{"compound": "Y3GaS6", "space_group": "Cmc21, #36", "lab value": "band gap = 2.88 eV (powder, optical absorption edge)", "method": "HSE06 hybrid DFT", "computed bandgap [eV]": 3.11}